formula, space group, system, functional, remark, result, experiment
Sb2Se3 (antimony selenide), -, "Ge-on-Sb substitution (6-fold site) in a sheet, with 6.25% germanium", PW91, -, total spin magnetic moment of the cell 1 μ_B; maximum atom-resolved spin moment 0.175 μ_B, -
GaSe (gallium selenide), -, "neutral Ga-on-Se antisite in a sheet, 36 atoms/cell", PBEsol, doubtful, vacuum work function 4.97 eV, -
zinc-blende boron phosphide, -, -, PBEsol, -, volume per atom 11.6 Å³/atom, volume 11.77 Å³/atom (diffraction)
LiGaAsI, No. 160, -, MACE-MPA-0 (machine-learned potential), -, formation energy per atom -0.67 eV per atom, -
HfTiN2, C2/m, "(010) surface, 13.9 Å film", r²SCAN, -, N(E) within ~0.2 eV of EF 0.403 states/eV per atom, -
LaI2, I4/mmm, "sheet, 3 layers", PBE+D3(BJ), -, cleaving energy 0.35 J/m^2, -
Ti2PBr, No. 187, -, SevenNet-l3i5 (machine-learned potential), doubtful: it relaxed to a cell whose proportions differ from the given one's by over 8%, B0 109 GPa, -
B2 TiRu, -, "neutral missing Ru atom, 32 atoms/cell", revTPSS, -, N(E) within ~0.4 eV of EF 0.375 states/eV per atom, -
W2Mo2S5Se3, Pm, -, GFN1-xTB (tight binding), -, volume per atom 18.0 Å³/atom, -
cubic BAs, F-43m, "(110) surface, 10.2 Å film", PBE, -, mean nearest-neighbor separation 2.052 angstrom; film thickness measured between the outermost atomic centers 8.857 angstrom; shortest interatomic contact 2.011 angstrom, -
ordered Zn2Ge0.5Si0.5O4, No. 82, "neutral Ge-on-Zn antisite, 28 atoms/cell", PBEsol, -, theoretical largest energy gap near the Fermi level 1.353 eV; theoretical energy gap between occupied and unoccupied states 1.353 eV, -
orthorhombic dicobalt phosphide, -, -, PBEsol, -, volume per atom 10.2 Å³/atom, volume 10.92 Å³/atom (diffraction)
SiGeO4, Pnc2, -, PBEsol, -, me* 0.32 m_e, -
WTiO4, I-4m2, "(100) surface, 3.9 Å film", LDA, -, mean nearest-neighbor separation 1.848 angstrom; film thickness measured between the outermost atomic centers 2.910 angstrom; shortest interatomic contact 1.776 angstrom, -
Mg2GaAl3O8, P1, "neutral Mg vacancy (site 2 of 2), 28-atom cell", r²SCAN, -, theoretical largest energy gap near the Fermi level 3.291 eV; theoretical energy gap between occupied and unoccupied states 0.310 eV, -
Hf2CoNiPt2Si4, No. 8, -, PBE, -, theoretical E_gap 0.00 eV, -
zinc-blende InSb, F-43m, "Se substituting for Sb, 1 in 16", SevenNet-l3i5 (machine-learned potential), -, substitution energy -0.80 eV, -
ordered Si0.5Ge0.5, No. 38, -1.2% biaxial strain in the (100) plane ({110} of the parent cubic lattice), vdW-DF-C09, -, theoretical largest energy gap near the Fermi level 0.324 eV; theoretical energy gap between occupied and unoccupied states 0.324 eV, "Si0.5Ge0.5 (alloy, amorphous): optical gap 1.45 eV (film, hydrogenated a-Si,Ge:H, about 50 at.% Ge, glow discharge, Tauc plot)"
Hf3ZrS7Se, P1, "Nb substituting for Hf (site 2 of 3), 1 in 6", PBEsol, doubtful, total spin magnetic moment of the cell 0.967 μ_B; maximum atom-resolved spin moment 0.521 μ_B, -
CoNi3Si4, No. 11, -, MACE-MPA-0 (machine-learned potential), -, formation energy per atom -0.53 eV per atom, -
(11-20)-oriented Ge2Si surface, No. 156, "d_slab = 7.9 Å, hydrogen termination", PET-OMat-S (machine-learned potential), -, excess energy per unit surface area vs. the bulk and free H2 molecules 0.183 J/m^2, -
Mg5Al2, No. 12, -, PBE, -, N(E) within ~0.4 eV of EF 0.384 states/eV per atom, -
WCo2Ni2Si7, No. 160, -, PET-OMat-S (machine-learned potential), -, G_VRH 63.58 GPa; Hill-averaged Young's modulus 168.2 GPa; elastic tensor component C11 243.3 GPa; elastic tensor component C12 113.3 GPa; elastic tensor component C13 114.1 GPa; elastic tensor component C33 255.7 GPa, -
Ta2Nb3WC6, C2/m, -, r²SCAN, -, theoretical E_gap 0.00 eV, -